| Compound | Space group | measured | Functional | Atomic volume [A^3/atom] |
|---|---|---|---|---|
| CeMoO4Cl | Pc, monoclinic | volume 15.71 Å³/atom (297 K, diffraction) | r2SCAN+D4 | 15.6 |